Calculations on Hg₂CsSe₃ (C2) with r2SCAN+rVV10 yield a formation enthalpy of -0.56 eV atom⁻¹.
Calculations on Sr₂CrB₂O₆ (C2/m) with r2SCAN+rVV10 yield a volume of 11.5 Å^3/atom.
With DFT (r2SCAN), we obtain for TiCrNi₂O₆ (R3) a maximum local magnetic moment of 1.62 Bohr magnetons, a μ_0M of 0.24 T and an energy change from FM to the most stable non-FM ordering of -46 meV per magnetic atom.
With HSEsol, we obtain for LuOBr (P2₁3) a volume of 17.9 Å^3/atom. In the lab, LuOBr (P4/nmm) shows a volume of 19.73 Å³/atom (293 K, diffraction).
Calculations on U₂CP (P6₃/mmc) with DFT (r2SCAN) yield a volume of 19.5 Å^3/atom.
With r2SCAN0, we obtain for Cs2NaAcCl6 (Fm-3m) a theoretical minimum direct energy gap of 7.51 eV, a mass density of 3.48 g/cm3 and a formation energy ΔE_cp relative to the most competing phases of 43 meV per atom.
Calculations on AuCsAs₂ (R-3) with DFT (r2SCAN) yield a mass density of 5.68 g/cm3, a formation energy ΔE_cp relative to the most competing phases of 5 meV per atom and a cohesive energy of the solid of 2.91 eV atom⁻¹.
With r2SCAN+U, we obtain for Fe₃Na₇O₁₀ (C2/m) (remark: the magnetic order is undecided) a total magnetic moment per atom of 0.00 Bohr magnetons per atom.